Computed values

At the r²SCAN level, CdMnSe₂ [Cm] (-1.6% isotropic strain within the (001) plane) (remark: doubtful) shows a harmonic mean of the directional hole effective masses of 0.433 m_0.

According to r2SCAN+D3(BJ), Hf₂STe₃ [C2/m] (+3% isotropic strain within the (100) plane) has a cell volume per atom of 31.4 Å³ per atom.

According to rev-vdW-DF2, MgTiO3 [P4mm] has a computed minimum vertical band gap of 3.144 eV. Experiment gives MgTiO3 (geikielite, R-3) a band gap of 3.7 eV.

According to r²SCAN, PbTiAs₂O₈ [C2/m] (+1.5% isotropic strain within the (010) plane) has an average electron effective mass of 1.30 m_0.

According to PBEsol, Rb₄KNaLi₂Te₄ [I-42m] has a formation enthalpy of -0.97 eV per atom.

At the r²SCAN level, Cs₂LuScTe₄ [R-3m] shows a bulk modulus K of 31 GPa.

According to PET-OMat-S (machine-learned potential), Ni₂PdIn₂ [P3m1] (remark: without LO-TO splitting) has a highest Γ-point phonon frequency of 246 cm-1.

At the LDA level, L12 VRh₃ (-0.8% isotropic strain within the (001) plane) shows a Fermi velocity averaged over the Fermi surface of 4.824 10⁵ m/s.

According to CHGNet 0.3.0 (machine-learned potential), U₃O₈ (uranium(V,VI) oxide) [Cmmm] (+0.75% isotropic strain within the (010) plane) has a cell volume per atom of 15.6 Å³ per atom. In experiments on unstrained U3O8 (C222), the volume is 15.08 Å³/atom (diffraction).

At the HSE06 level, r-BN [R3m] shows a computed minimum vertical band gap of 6.128 eV and a harmonic mean of the directional hole effective masses of 0.878 m_0. As measured, BN (hexagonal (layered), P63/mmc) has a smallest direct gap of 6.42 eV (film, 300 K, photocurrent excitation spectroscopy).

According to PBEsol, RuCo₄Ni [P3m1] has an electronic DOS in a window of about ±0.2 eV centered on the Fermi energy of 1.011 states/eV per atom, a spin polarization near EF of -39.83 %, a maximum local spin moment of 1.637 μ_B and an orbital moment of the most magnetic element of 0.067 μ_B.

At the PBEsol level, NbAu2Zn [Fm-3m] (on the lattice of NbRh2Zn) shows an electronic DOS in a window of about ±0.2 eV centered on the Fermi energy of 0.522 states/eV per atom and a Fermi velocity averaged over the Fermi surface of 4.998 10⁵ m/s.

According to PET-OMat-S (machine-learned potential), Mn₂NiPd [P4/nmm] (remark: not the ground state) has a lowest ω_opt(Γ) (< 0 if imaginary) of 70.63 cm-1.

At the PBEsol level, A-site-ordered perovskite YCr₄Cu₃O₁₂ shows a bulk modulus K of 241 GPa.

At the MACE-MPA-0 (machine-learned potential) level, Zr2FeRh [Cmmm] shows a bulk modulus K of 140 GPa.

At the PBEsol level, Ni₈As₂P [C2/m] ((001) biaxial strain, ε∥ = +1.6%, ε⊥ = 0) shows an electronic DOS in a window of about ±0.4 eV centered on the Fermi energy of 0.604 states/eV per atom, an energy difference ΔE with respect to the unstrained lattice of 7.701 meV per atom and an average in-plane normal stress (+ tensile, − compressive) of 6.533 GPa.

According to MACE-MPA-0 (machine-learned potential), α-cristobalite germanium oxide [P4₁2₁2] (-1.6% uniaxial deformation along [110]) has an energy difference ΔE with respect to the unstrained lattice of 0.461 meV per atom and an applied uniaxial stress (σ > 0 for tension) of -0.576 GPa.

At the r²SCAN level, Fe₃Sn₄ [C2/m] (under an applied pressure of 1.5 GPa) shows a cell volume per atom of 18.7 Å³ per atom.

At the PBEsol level, Mg4SSe2Te [C222] shows a formation enthalpy of -1.15 eV per atom.

At the r²SCAN level, SnAsO₄ [I-4m2] shows a crystal density of 5.552 g cm⁻³, a mean nearest-neighbour (NN) spacing of 1.995 Å, a cell parameter a of 3.941 Å, a lattice parameter c of 9.923 Å and an average of the 6 shortest interatomic distances from the As site of 1.995 Å.

At the BEEF-vdW level, BaMgO₂ [P4/nmm] shows a cell volume per atom of 15.6 Å³ per atom.

At the r²SCAN level, gamma-tungsten oxide (W₁₈O₄₉) (-0.75% isotropic strain within the (001) plane) shows a computed band gap Eg of 0.00 eV.

According to PBEsol, NaLi₃Ta₄O₁₂ [Im-3] (remark: without LO-TO splitting) has a highest Γ-point phonon frequency of 885 cm-1.

At the r²SCAN level, Ca₄AgTiN₂ [Amm2] (lattice parameters set to Ca₄AgSnN₂ values) shows an electronic DOS in a window of about ±0.2 eV centered on the Fermi energy of 0.314 states/eV per atom, a spin polarization near EF of 11.89 % and a maximum local spin moment of 1.735 μ_B.